Calculated properties

| formula | symmetry | case | method | remark | result | expt. |
|---|---|---|---|---|---|---|
| In2CN | R-3m | - | DFT (LDA) | - | elastic stiffness constant C13 95.81 GPa; elastic stiffness constant C33 271.5 GPa; elastic stiffness constant C44 77.83 GPa; νH 0.280; vL (polycrystal) 5.687 km s⁻¹; transverse acoustic velocity vT in polycrystalline form 3.146 km s⁻¹ | - |
| InGa2Al2P5 | Imm2 | (010) in-plane biaxial strain of -3.6%, no out-of-plane cell relaxation | revTPSS | - | hole effective mass (harmonic mean over directions) 0.289 m₀ | - |
| Ba2TaSnO6 | P4/mmm | +3.6% biaxial strain in the (001) plane | DFT (PBEsol) | - | strain component in the direction normal to (001) -2.028 % | - |
| Co3NiSi8 | Pm-3m | +1% uniaxial strain along [110] | PET-OMat-S (machine-learned potential) | - | mean atomic volume 12.9 A^3/atom | - |
| Hf2Ru2AsP | P-6 | (0001) in-plane biaxial strain of +2%, no out-of-plane cell relaxation | DFT (LDA) | - | nearest-neighbor distance averaged over all atoms 2.544 Å; shortest center-to-vertex distance in the P coordination polyhedron 2.436 Å; longest P–neighbour distance in the first coordination sphere 2.736 Å | - |
| Na3As | P63/mmc | - | PET-OMAD-S (machine-learned potential) | - | mean atomic volume 24.9 A^3/atom | volume = 25.17 Å³/atom (diffraction) |
| Mn3CoNi4 | Cmmm | (001) in-plane biaxial strain of +1.6%, no out-of-plane cell relaxation | DFT (PBE) | doubtful | density of states within about 0.2 eV of the Fermi energy 0.852 states/eV per atom; spin polarization near the Fermi level -42.08 %; energy relative to the unstrained structure 6.795 meV per atom | - |
| Mg2SnGeO6 | R3 | - | PBE+D3 | - | CBM effective mass 0.31 m₀ | - |
| ordered Sn0.5Ge0.5Pb3 | P-42m | - | DFT (PBE) | without LO-TO splitting | highest Γ-point phonon frequency 155 cm^-1 | - |
| WMoN2Br2 | P-6m2 | external pressure of 5 GPa | r2SCAN+rVV10 | - | mean atomic volume 14.2 A^3/atom | - |
| CaCdPb | P-62m | uniaxial [1-100] strain of +1% | DFT (PBEsol) | - | mean strain normal to the load axis -0.297 % | - |
| CdMnSSe | Cm | - | SevenNet-0 (machine-learned potential) | without LO-TO splitting | highest Γ-point phonon frequency 268 cm^-1 | - |
| WRuO4 | P-42_1m | - | PET-MAD-S 1.6 (machine-learned potential) | - | arithmetic mean of the Voigt and Reuss shear moduli 98.36 GPa; Young's modulus (Voigt–Reuss–Hill average) 259.5 GPa; elastic stiffness constant C11 310.6 GPa; elastic stiffness constant C12 223.4 GPa; elastic stiffness constant C13 182.6 GPa; elastic stiffness constant C33 351.7 GPa | - |
| FeCoGa2 | Pmc2_1 | - | vdW-DF-cx | - | magnetic moment per atom 0.67 μB per atom | - |
| LaLuScAlO6 | R3 | - | MACE-MPA-0 (machine-learned potential) | - | mean atomic volume 12.9 A^3/atom | - |
| NaLiSb2Se4 | Pmm2 | uniaxial [001] strain of +1% | hybrid DFT (HSE06) | - | theoretical VBM–CBM gap 0.48 eV | - |